Computed values

[rev-vdW-DF2] GeP (R-3m): volume = 22 Å3/atom [measured: GeP (C2/m): volume = 20.75 Å³/atom (90 K, diffraction)]